DFT results

Q: What does DFT-HSE06 give for Mg2YCo2 [I4/mmm]?
A: The lowest optical-branch frequency at the BZ center (negative for an imaginary mode) is 107.4 cm^-1.

Q: What does DFT-PBEsol give for FeNiP [P-62m] (remark: without LO-TO splitting)?
A: The highest phonon wavenumber at q = 0 (without LO–TO splitting) is 444 cm^-1.

Q: What does HISS+SOC give for V4ZnC2Sb [P-6m2]?
A: The electronic DOS in a window of about ±0.2 eV centered on the Fermi energy is 0.522 states/eV per atom.

Task: estimate the DFT-PBEsol result for Sr2TiPbO6 [C2/m].
Answer: calculated E_g 1.6 eV

Q: What does r2SCAN+rVV10 give for Pb2BiNbO6 [P4/mmm]?
A: The formation energy is -1.6 eV/atom.

Q: What does CAM-B3LYP give for K3In2Br5 [I4/mmm] (sheared by +1.12% between the [110] and [001] axes) (remark: without LO-TO splitting)?
A: The highest phonon wavenumber at q = 0 (without LO–TO splitting) is 135 cm^-1.

Q: What does DFT-PBEsol give for CaGaSi [Imma]?
A: The volume is 19 Å^3/atom.

Q: What does SG4 give for cubic perovskite CsYbCl3 [Pm-3m] (+0.8% uniaxial strain along [110])?
A: The volume is 30 Å^3/atom.

Q: What does DFT-r2SCAN give for MnFeB2 [Amm2] (+4.5% biaxial strain parallel to (001), zero out-of-plane strain) (remark: without LO-TO splitting)?
A: The highest phonon wavenumber at q = 0 (without LO–TO splitting) is 688 cm^-1.

Task: estimate the MS-B86bl result for Ga3Pt2 [P-3m1].
Answer: electronic DOS in a window of about ±0.2 eV centered on the Fermi energy 0.238 states/eV per atom

Task: estimate the DFT (LDA) result for ordered Hf0.5Zr0.5Co2 [F-43m].
Answer: volume 13 Å^3/atom

Q: What does mTASK give for TaNb2S2Se4 [P3m1]?
A: The electronic DOS in a window of about ±0.2 eV centered on the Fermi energy is 0.566 states/eV per atom.

Q: What does rMS-RPBEl give for ScPtZn [Cmcm]?
A: The formation energy is -1.0 eV/atom.

Q: What does DFT-r2SCAN give for Sr2Y2AgAuSe2Te4 [Amm2]?
A: The unit-cell edge length a is 10.88 angstrom, the b lattice parameter is 4.374 angstrom, the unit cell dimension c is 14.59 angstrom, the ρ_calc is 6.346 g/cc and the average nearest-neighbor distance ⟨d_NN⟩ is 2.828 angstrom.

Q: What does PBEsol+DMFT give for VS [P-6m2]?
A: The maximum PM-phase persistent d-shell moment is 0.301 μ_B, the largest equal-time local magnetic moment of any d shell is 1.903 μ_B and the m*/m_band is 1.346.

Task: estimate the PET-OMAD-S (machine-learned potential) result for ordered YAl0.5Ga0.5WO6 [P-3].
Answer: B_0 100 GPa

Q: What does rev-vdW-DF2 give for Sr2PtPd3 [R-3m]?
A: The electronic DOS in a window of about ±0.2 eV centered on the Fermi energy is 0.545 states/eV per atom.

Q: What does DFT-PBEsol give for WAl [Fd-3m]?
A: The lowest optical-branch frequency at the BZ center (negative for an imaginary mode) is 151.4 cm^-1 and the electron mean free path λ (300 K) is 11.25 nm.

Q: What does PET-OMat-S (machine-learned potential) give for Cu2ScAlSe4 [I-42m] (remark: without LO-TO splitting)?
A: The highest phonon wavenumber at q = 0 (without LO–TO splitting) is 336 cm^-1.

Q: What does DFT-HSE06 give for silver tetrathiophosphate [P-43m] (ε_biax = +1.5% in the (111) plane)?
A: The volume is 22 Å^3/atom.
In experiments on unstrained Ag3PS4 (Pmn21), the volume is 21.32 Å³/atom (diffraction).

Q: What does SevenNet-l3i5 (machine-learned potential) give for sodium bismuth fluoride [I4_1/amd] (lattice parameters set to AgBiF4 values)?
A: The lowest optical-branch frequency at the BZ center (negative for an imaginary mode) is -56.63 cm^-1.

Task: estimate the PET-OMat-S (machine-learned potential) result for Ta2TiGeSi5 [C2].
Answer: B_0 162 GPa

Q: What does DFT-r2SCAN give for manganese nickel nitride [P-4m2]?
A: The volume is 12 Å^3/atom.
In the lab, Mn3NiN (Pm-3m) shows a volume of 11.74 Å³/atom (diffraction).

Q: What does DFT-r2SCAN give for Nb3IrPt2 [P4/mmm]?
A: The formation energy is -0.7 eV/atom.